At the HSE06 level, monoclinic KVN₂ (C2/c) shows a computed VBM–CBM gap of 1.9 eV.
According to HSE06, hexagonal Ho(OH)₃ (remark: 4f levels left out) has a computed VBM–CBM gap of 5.5 eV.
At the r2SCAN level, rhombohedral Au₃SbS₃ (R3c) shows a computed VBM–CBM gap of 1.5 eV.
According to DD-r2SCANH with spin-orbit coupling, Mg3SeS2 (Immm) has a computed VBM–CBM gap of 4.0 eV.
According to HSE06, trigonal Na₃Li₃Sb₂ (P3̄m1) has a computed VBM–CBM gap of 1.4 eV.
According to HSE06, monoclinic InAl₂Sb₃ (Cc) has a computed VBM–CBM gap of 1.6 eV.
According to DD-RSH-CAM with spin-orbit coupling, trigonal MgTa₂O₆ (P3̄1m) has a computed VBM–CBM gap of 6.4 eV. As measured, MgTa2O6 (P42/mnm) has an optical gap of 4.28 eV (at an unstated temperature, from the absorption edge in transmission, on a single crystal).
According to HSE06, B3 ZnO has a computed VBM–CBM gap of 2.4 eV. In experiments on it, the band gap is 3.27 eV (zinc blende).